Computed values

cubic CrNi₄Pd (space group F4̄3m)
functional: r²SCAN
remark: not the ground state
V/N: 12.1 A^3/atom

delafossite CoO₂Pd (space group R3̄m)
functional: r²SCAN
V/N: 10.2 A^3/atom

orthorhombic Cu₂PtRh (space group Cmmm)
functional: PET-OMat-S (machine-learned potential)
V/N: 13.5 A^3/atom

PtS-type OPt
functional: vdW-DF3-opt1
V/N: 12.8 A^3/atom
experimental value: volume 12.34 Å³/atom (diffraction)

cubic AuTaZn₂ (space group Fm3̄m)
functional: HSEsol+SOC
V/N: 15.2 A^3/atom

cubic In₄Pt (space group Pm3̄m)
functional: r²SCAN
V/N: 27.8 A^3/atom

AlB2N3 (space group P3m1), -1% biaxial strain in the (11-20) plane
functional: r²SCAN
V/N: 7.3 A^3/atom

tetragonal IrPt₄ (space group I4/m), uniaxial strain ε = +1% along [110]
functional: MS-PBEl
V/N: 14.7 A^3/atom

rhombohedral MgSnTe₂ (space group R3̄m), under an applied pressure of 2 GPa
functional: r2SCAN+SOC
V/N: 28.3 A^3/atom

tetragonal AlAu₈ (space group I4/mmm)
functional: HSE03
V/N: 17.3 A^3/atom

CaIrMnSi2 (space group I-4m2)
functional: r²SCAN
V/N: 16.5 A^3/atom

defect stannite ZnGa2Se4 (space group I-42m)
functional: HSE06
V/N: 24.3 A^3/atom

orthorhombic AsIn₄NP₂ (space group Pmm2)
functional: HSE06
V/N: 23.3 A^3/atom

orthorhombic Au₅Pt (space group Cmmm)
functional: HISS
V/N: 17.1 A^3/atom

rhombohedral BNbSe (space group R3̄m), uniaxial strain ε = +0.75% along [11̄00]
functional: r2SCAN+rVV10
V/N: 15.2 A^3/atom

triclinic F₆Rb₃Zn (space group P1̄)
functional: GGA-PBEsol
V/N: 18.1 A^3/atom

orthorhombic B₄VZr₂ (space group Immm)
functional: GGA-PBEsol
V/N: 10.8 A^3/atom

tetragonal CdPdY₂ (space group P4/mmm)
functional: LDA
V/N: 22.0 A^3/atom

orthorhombic AsCo₅ (space group Cmmm)
functional: HSE06
remark: doubtful: the cell isn't fully relaxed
V/N: 12.1 A^3/atom

trigonal B₂NP (space group P3m1), under an applied pressure of 4 GPa
functional: LDA
V/N: 8.4 A^3/atom

hexagonal CoSiTi (space group P6₃mc)
functional: HSEsol
V/N: 12.6 A^3/atom

monoclinic Cu₂ScTe₄Y (space group P2/m)
functional: r²SCAN
V/N: 27.3 A^3/atom

MgO (space group Pm-3m)
functional: BLYP
V/N: 9.5 A^3/atom
experimental value: MgO (Fm-3m): volume 9.31 Å³/atom (296 K, diffraction)

orthorhombic SSe₂TeZn₄ (space group Cmmm)
functional: HSE06
V/N: 19.4 A^3/atom

tetragonal Si₂VW (space group P4mm)
functional: r²SCAN
V/N: 13.4 A^3/atom

LiAg2Ga3O6 (space group C2/m)
functional: SevenNet-l3i5 (machine-learned potential)
V/N: 12.2 A^3/atom

tetragonal ordered Mg₀.₆Zn₀.₄Te (space group I4̄m2)
functional: PET-OMAD-S (machine-learned potential)
V/N: 31.1 A^3/atom

tetragonal ZnZr₂ (space group I4/mmm)
functional: r²SCAN
V/N: 20.4 A^3/atom

VSi2 (space group Fddd), -1% biaxial strain in the (100) plane
functional: SevenNet-l3i5 (machine-learned potential)
V/N: 12.6 A^3/atom
experimental value: unstrained VSi2 (P6422): volume 12.82 Å³/atom (diffraction)

trigonal BaCa₂P₂ (space group P3̄m1), uniaxial strain ε = +1.5% along [112̄0]
functional: SCAN
V/N: 31.0 A^3/atom

orthorhombic Ru₂V (space group Immm)
functional: WC
V/N: 13.4 A^3/atom

tetragonal AsLiO₄Zn (space group I4̄)
functional: GGA-PBEsol
V/N: 12.8 A^3/atom